According to PET-MAD-S 1.6 (machine-learned potential), Ag2Tl2AsCl (Pmn21) (+2% uniaxial strain along [001]) has an average volume per atom of 28 Å³/atom.

At the LDA level, tetragonal GeTi3Se8 (P-4m2, No. 115) (under 1 GPa) shows an average volume per atom of 20 Å³/atom.

According to SevenNet-l3i5 (machine-learned potential), rhombohedral Mn2STe (R3m, No. 160) has an average volume per atom of 26 Å³/atom.

According to LDA, wurtzite AlP (P63mc) (-1.2% biaxial strain in the (11-20) plane) has a conduction-band effective mass of 0.32 mₑ.

At the GGA-PBE level, cadmoselite (CdSe) (-1% uniaxial deformation along [0001]) (remark: without LO-TO splitting) shows a highest phonon wavenumber at q = 0 (without LO–TO splitting) of 176 cm^-1.

At the PET-OMAD-S (machine-learned potential) level, trigonal ScInN2 (P3m1, No. 156) shows a min. optical phonon freq. at Γ (imag. as negative) of 114.9 cm^-1.

At the HSE06@PBE level, hexagonal MoW3S8 (P-6m2, No. 187) ((0001)-plane biaxial strain: +2.4%) (remark: doubtful: the step to a band edge, which was taken from another method's bands, may not hold here) shows a calculated Eg of 1.0 eV. When Mo0.25W0.75S2 (alloy, P63/mmc) is measured, the band gap is 2.27 eV (1 layer, 300 K, scanning tunnelling spectroscopy).

According to GGA-PBE, orthorhombic W2Pb6O10Br3Cl (Amm2, No. 38) (+1% uniaxial deformation along [001]) has an average volume per atom of 20 Å³/atom.

According to GGA-PBE, Na2BiSbO6 (R3) (+1% biaxial strain in the (0001) plane) has an average volume per atom of 15 Å³/atom.

At the PET-OMAD-S (machine-learned potential) level, tetragonal AlGaAg2S4 (I-4, No. 82) ((001)-plane biaxial strain: +1.6%) (remark: without LO-TO splitting) shows a highest phonon wavenumber at q = 0 (without LO–TO splitting) of 421 cm^-1.

According to r²SCAN, a sheet of WMoS4 (+0.5% biaxial strain in its plane) has a conduction-band effective mass of 0.36 mₑ.

At the LDA (VWN) level, A15 GaNb3 (Pm-3n, No. 223) shows an electronic density of states near the Fermi level (within about 0.2 eV) of 1.496 states/eV per atom.

At the LDA level, tetragonal SnK2Cl6 (P4/mnc, No. 128) ([001] axis strained by +3%, remaining dimensions unchanged) (remark: doubtful) shows a hole effective mass mh* harmonically averaged over directions of 2.444 mₑ.

At the SevenNet-0 (machine-learned potential) level, monoclinic Ti2ZrHfSi4 (Pm, No. 6) ((001)-plane biaxial strain: +1.2%) shows a strain-induced change in total energy of 3.016 meV atom⁻¹ and a direction-averaged in-plane stress σip (positive for tension) of 2.447 GPa.

According to GGA-PBE, cubic CdS (Fm-3m, No. 225) (keeping the MnS lattice) has a K0 of 156 GPa. In experiments on unstrained CdS (hexagonal, P63mc), the bulk modulus is 59 GPa (polycrystal, 293 K).

According to MACE-MPA-0 (machine-learned potential), cubic Mn2PtRu (F-43m, No. 216) (remark: not the ground state) has a min. optical phonon freq. at Γ (imag. as negative) of 109.4 cm^-1.

According to WC, orthorhombic NbNaO3 (Amm2, No. 38) ([010] axis strained by -3%, remaining dimensions unchanged) (remark: doubtful) has a hole effective mass mh* harmonically averaged over directions of 1.563 mₑ.

At the GGA-PBEsol level, BaVSe3 (P63/mmc) (no spin) shows a calculated Eg of 0.0 eV.

At the GGA-PBE level, tetragonal SnGeSi6 (P-42m, No. 111) (under 2 GPa) shows a lattice constant a of 5.599 Å, a cell parameter along the c axis of 5.605 Å, a density of 3.401 g cm⁻³, a ⟨dNN⟩ of 2.402 Å, a minimum first-shell distance around Sn of 2.533 Å and a maximum distance from Sn to its first-shell neighbors of 2.533 Å.

At the GGA-PBEsol level, cubic HgSO4 (F-43m, No. 216) (under 6 GPa) shows a hole effective mass mh* harmonically averaged over directions of 4.501 mₑ.

At the PBE+D3(BJ) level, orthorhombic W2Se3Te (Imm2, No. 44) ((010)-plane biaxial strain: -3.6%) shows a hole effective mass mh* harmonically averaged over directions of 0.869 mₑ, a strain-induced change in total energy of 39.21 meV atom⁻¹ and a direction-averaged in-plane stress σip (positive for tension) of -8.775 GPa.

According to GGA-PBE, Pb2ZnCl6 (I4/mmm) has a min. optical phonon freq. at Γ (imag. as negative) of -70.18 cm^-1.

According to HSE06@PBE, orthorhombic BaBr2 (Pnma) (at 2 GPa) has a calculated lowest direct band-gap energy E_dir of 5.162 eV.

At the GGA-PBEsol level, cubic PtTiGe (F-43m, No. 216) (keeping the HfPtGe lattice) (remark: without LO-TO splitting) shows a highest phonon wavenumber at q = 0 (without LO–TO splitting) of 202 cm^-1.

According to GGA-PBE, orthorhombic GaSb (Immm, No. 71) has an average volume per atom of 24 Å³/atom.

At the HSE06+D3(BJ) level, a sheet of CdSiCl6 shows a calculated Eg of 5.2 eV.

At the GGA-PBEsol level, tetragonal AlCuNiCo (I-4m2, No. 119) shows an average volume per atom of 11 Å³/atom.

At the GGA-PBE level, tetragonal Sn7Ir5 (I4mm, No. 107) ((001)-plane biaxial strain: -3%) shows an average volume per atom of 20 Å³/atom.

According to GGA-PBEsol, trigonal MnCrP2 (P-3m1, No. 164) has a net magnetic moment μ of 0.3 μB/atom.

According to LDA, Mo2Se3Te (P-3m1) has a calculated Eg of 0.2 eV. In experiments on Mo2Se3Te (alloy, P63/mmc), the optical gap is 1.42 eV (1 layer, photoluminescence peak).

At the GGA-PBE level, Y2NiB10 (Pbam) shows a net magnetic moment μ of 0.0 μB/atom.

According to GGA-PBEsol, orthorhombic SnGe7 (Amm2, No. 38) (+2% uniaxial deformation along [100]) has an electronic density of states near the Fermi level (within about 0.2 eV) of 0.048 states/eV per atom, a strain-induced change in total energy of 2.707 meV atom⁻¹ and a σ_uniaxial (tensile > 0) of 1.862 GPa.